1. MnSeO4 in Cmcm: r2SCAN+U+rVV10 cell volume per atom 12.9 Å^3/atom; vs lab value: MnSeO4 (Pnma): volume = 13.39 Å³/atom (diffraction)
2. Cs$_4$Si$_5$ in I4: DFT (r2SCAN) cell volume per atom 39.9 Å^3/atom
3. Sn$_2$P$_2$S$_6$ in P1: r2SCAN+rVV10 cell volume per atom 24.4 Å^3/atom; vs lab value: Sn2P2S6 (P21/c): volume = 22.66 Å³/atom (diffraction)
4. CrF$_2$ in P2$_1$/c: HSE06+D3 cell volume per atom 12.9 Å^3/atom; vs lab value: volume = 12.96 Å³/atom (diffraction)
5. Bi$_2$B$_4$O$_6$Se$_3$ in P-3: DFT (r2SCAN) cell volume per atom 17.9 Å^3/atom
6. Fe$_3$Sb in P6$_3$/mmc: DFT-PBE cell volume per atom 14.3 Å^3/atom
7. VTcCl$_6$ in P-31m: r2SCAN+U cell volume per atom 27.3 Å^3/atom
8. Rb$_2$BaPuO$_6$ in R-3: DFT (r2SCAN) cell volume per atom 18.8 Å^3/atom
9. MnFe$_2$Co$_3$ in P-3m1: DFT (r2SCAN) cell volume per atom 11.5 Å^3/atom
10. TiHg in P4/mmm: DFT (r2SCAN) cell volume per atom 18.6 Å^3/atom; vs lab value: volume = 18.29 Å³/atom (diffraction)
11. RbVO$_3$ in Pbcm: DFT (r2SCAN) cell volume per atom 17.2 Å^3/atom; vs lab value: volume = 17.18 Å³/atom (diffraction)
12. Cl$_2$·2H$_2$O in Cm: r2SCAN+D4 cell volume per atom 15.0 Å^3/atom
13. TiMoBr2Cl4 in P2/c: r2SCAN+U+rVV10 cell volume per atom 26.0 Å^3/atom
14. Tm$_3$Pt$_5$Al in P-62m: DFT-PBE cell volume per atom 18.9 Å^3/atom
15. RbInSn$_2$Se$_6$ in P6$_3$/mcm: r2SCAN+rVV10 cell volume per atom 32.4 Å^3/atom
16. CaAgPb in P6$_3$/mmc: DFT (r2SCAN) cell volume per atom 25.5 Å^3/atom
17. Nb$_6$Co$_7$ μ phase: DFT-PBE cell volume per atom 13.7 Å^3/atom
18. Mg3BrCl5 in P63cm: r2SCAN+rVV10 cell volume per atom 23.0 Å^3/atom
19. CsFeO$_2$ in Pca2$_1$: hybrid DFT (HSE06) cell volume per atom 18.7 Å^3/atom
20. NaAl$_2$PS$_6$ in I4/mcm: DFT (r2SCAN) cell volume per atom 25.6 Å^3/atom
21. CsCd4S4Br in P3m1: hybrid DFT (HSE06) cell volume per atom 28.5 Å^3/atom
22. NaAu$_3$Al$_2$ in P6/mmm: DFT-PBE cell volume per atom 19.9 Å^3/atom
23. rocksalt SiTe: DFT-PBE cell volume per atom 24.4 Å^3/atom
24. SrNiSi$_2$O$_6$ in I4/m: r2SCAN+U cell volume per atom 13.4 Å^3/atom
25. In3AlSb4 in I-42m: DFT (r2SCAN) cell volume per atom 33.6 Å^3/atom
26. CuCrSe2 in R3m: r2SCAN+rVV10 cell volume per atom 18.8 Å^3/atom; vs lab value: volume = 18.89 Å³/atom (diffraction)
27. CuBTe$_2$ in I-42d: r2SCANh cell volume per atom 21.6 Å^3/atom
28. Na$_3$ScCl$_6$ in P2$_1$/c: DFT-PBE cell volume per atom 24.6 Å^3/atom
29. Ba$_2$TaO$_3$(BO$_3$) in Cmc2$_1$: DFT (r2SCAN) cell volume per atom 15.0 Å^3/atom
30. Ni(IO3)2 in P21: r2SCAN+rVV10 cell volume per atom 13.9 Å^3/atom
31. Li2BaSrBi2 in P-3m1: DFT (r2SCAN) cell volume per atom 31.5 Å^3/atom
32. HgMo6S8 in P-1: DFT (r2SCAN) cell volume per atom 20.2 Å^3/atom